Simulation summary

ordered GaP0.5Sb0.5 (11-20) [R3m], 8.3 Å thick by DFT (PBE) → electron affinity 3.93 eV
Cd2S3SeZn2 [Amm2] by MACE-MPA-0 (machine-learned potential) → max. Γ phonon freq. (computed cell) 284.6 cm^-1, mixing energy relative to Zn4S3Se and Cd4S3Se in the Amm2 structure 14.39 meV per atom
theta-alumina (001) [C2/m], 16.4 Å thick by DFT (PBE) → valence band maximum below the vacuum level 6.78 eV
orthorhombic cobalt ditelluride (010) [Pnnm], 6.3 Å thick by DFT (PBE) → mean NN distance 2.558 Å, slab thickness d between the centres of the outermost atoms 5.063 Å, minimum interatomic distance 2.548 Å
Zn2SeTe [R3m], neutral Te-on-Se antisite, 28-atom cell, from the pure elements by DFT-LDA (remark: doubtful: it includes the strain energy of another functional's geometry) → formation energy E_f 0.29 eV
AlGaIn2N4 [Pm] by DFT (PBEsol) (remark: doubtful: it includes the strain energy of another functional's geometry) → enthalpy of formation -0.43 eV/atom
ordered Hf0.5Zr0.5N [P4/mmm], Mo substituting for Zr (Mo_Zr), 1 in every 8 substituted by DFT (PBE) → unit-cell parameter a 3.217 Å, c 4.551 Å, mean dopant–neighbour distance over the 6 closest atoms 2.285 Å, volume change per atom -1.044 %
AsBiF2N2 [C2/c], atomically thin sheet, 2 monolayers by DFT-LDA → valence band maximum below the vacuum level 6.35 eV
InGaN2 [Cm], (010) surface, 8.4 Å film by DFT (PBEsol) → valence band maximum below the vacuum level 5.53 eV
H4V2Zr [I4_1/a] by DFT (PBE) → electronic density of states near the Fermi level (within about 0.4 eV) 0.513 states/eV per atom
TiNbSi4 [P21/m] by DFT (PBEsol) → enthalpy of formation -0.59 eV/atom
In3N13Sc6Si2Y6 [P1], well-separated dopants by HSEsol (remark: doubtful) → cell spin magnetic moment 0.222 μB, largest on-site spin moment 0.186 μB
vanadium dioxide (VO2), thin film exposing the (100) face, thickness t ≈ 9 Å by DFT (PBE) → vacuum work function 5.80 eV
ordered Si0.5Ge0.5 [Iba2] by DFT (r2SCAN) → enthalpy of formation 0.19 eV/atom
chalcopyrite magnesium silicon arsenide [I-42d], neutral H interstitial (H_i), pure-element reservoirs, 32-atom supercell by DFT (r2SCAN) (remark: doubtful: it includes the strain energy of another functional's geometry) → formation energy E_f 1.88 eV
chalcopyrite-type LiN2P by DFT (PBE) → volume 9.5 Å³ per atom [measured: volume = 9.31 Å³/atom (diffraction)]
selenium monosulfide (SeS) [P4/mmm] by DFT-LDA → electronic density of states near the Fermi level (within about 0.2 eV) 0.479 states/eV per atom, mean Fermi speed 14.56 10⁵ m/s
ordered Cd0.5Zn0.5S (11-20) [P3m1], 3.9 Å thick by HSE06@PBE → calculated VBM–CBM gap 3.72 eV
InN3Sc2 [P3m1] by DFT-LDA → volume 14.2 Å³ per atom
NiP4Si3 [Fmm2], neutral Si-on-Ni antisite defect (Si_Ni), +0.75% biaxial strain in the (110) plane, 32-atom supercell by DFT (PBEsol) → average nearest-neighbor outward relaxation at the defect site 0.121 Å, largest host-atom relaxation distance 0.176 Å
BiSbTe3 [C2/m], atomically thin sheet, 2 monolayers by PBE+D3(BJ) → electron affinity 4.35 eV
ordered Ga0.5Al0.5Sb (11-20) [P3m1], 11.0 Å thick by PBE0@PBE → calculated VBM–CBM gap 2.02 eV
WGeSi [I4mm], Sn substituting for Ge, 1 in 9 by DFT (PBEsol) → unit-cell parameter a 3.271 Å, c 8.069 Å, mean dopant–neighbour distance over the 10 closest atoms 2.731 Å, volume change per atom 1.778 %
GeMg2O10SiSn2 [Cm] by DFT (r2SCAN) → enthalpy of formation -2.20 eV/atom
Al2As5Ga2In [Cm], Mg substituting for Ga (Mg_Ga) (site 1 of 2), 1 in every 6 substituted by DFT (PBEsol) (remark: doubtful) → ΔE_sub 0.22 eV
red mercuric iodide, atomically thin sheet, 3 monolayers by HSE06@PBE → calculated VBM–CBM gap 2.31 eV [measured: bulk HgI2 (P42/nmc): band gap = 2.13 eV (300 K)]
LaPd2Zn [P63/mmc] by DFT (PBEsol) → unit-cell parameter a 4.402 Å, c 9.393 Å
AlAsGaIn2Sb3 [P1], Sn substituting for In (Sn_In) (next to 1 As and 3 Sb), 1 in every 8 substituted by DFT-LDA → calculated energy gap between occupied and unoccupied states 0.000 eV
CdMgO6SiSn [R3], neutral Mg vacancy defect (Vac_Mg), 70-atom supercell by WC → calculated largest gap near EF 2.362 eV, calculated energy gap between occupied and unoccupied states 0.000 eV
SnSi3Ge4 [P-43m] by GFN1-xTB (tight binding) → Voigt–Reuss–Hill shear modulus 32.16 GPa, E_VRH 84.38 GPa, mixing energy relative to SiGe and SnGe in the F-43m structure -25.60 meV per atom, Poisson's ratio (Voigt–Reuss–Hill average) 0.312, HV (empirical estimate) 4.856 GPa, aggregate compressional wave velocity VP 5.258 km s⁻¹
ordered Sc0.5In0.5N (110) [P4/mmm], 11.4 Å thick by PET-MAD-S 1.6 (machine-learned potential) → surface formation energy 1.12 J/m^2
zinc-blende ZnS [F-43m], (110) surface, 17.0 Å film by GLLB-SC → calculated VBM–CBM gap 4.01 eV [measured: bulk ZnS (sphalerite, F-43m): band gap = 3.7 eV (0 K)]